Simulation summary

body-centered cubic lithium metal (at 1 GPa) was studied in PBEsol, where its resistivity at 300 K equals 11.9 μΩ cm. As measured, Li (bcc, Im-3m) at ambient pressure has a resistivity of 8.5 μΩ cm (273 K, limit for highest purity, annealed). Pd₂In₃ [P3̄m1] was studied in MS2, where its energy of formation equals -0.53 eV per atom. Experiment gives it a formation enthalpy of -285 kJ/mol (at 300 K, by direct drop calorimetry). mercuric telluride (HgTe) [F4̄3m] (at 2 GPa) was studied in PBEsol, where its volume equals 33.2 Å³ per atom. Measurements on HgTe (F-43m) at ambient pressure find a volume of 33.85 Å³/atom (diffraction). Within GW (G₀W₀@PBE), GaYN₂ [P4̄m2] is found to have a computed band gap of 1.24 eV.